{"formula": "Mg2PN3", "sg": "Cmc2_1", "case": "P-site Au (Au_P), 16.7% Au", "xc": "rSCAN", "calculated widest gap near the Fermi level [eV]": 2.696, "calculated gap between filled and empty levels [eV]": 0.292, "experiment": "undoped Mg2PN3 (Cmc21): band gap = 5.3 eV (powder, N K-edge X-ray emission and absorption spectroscopy)"}
{"formula": "(11-20)-oriented CePdSb surface", "sg": "P6_3/mmc", "case": "4.6 Å film", "xc": "r²SCAN+SOC", "electron affinity [eV]": 3.98}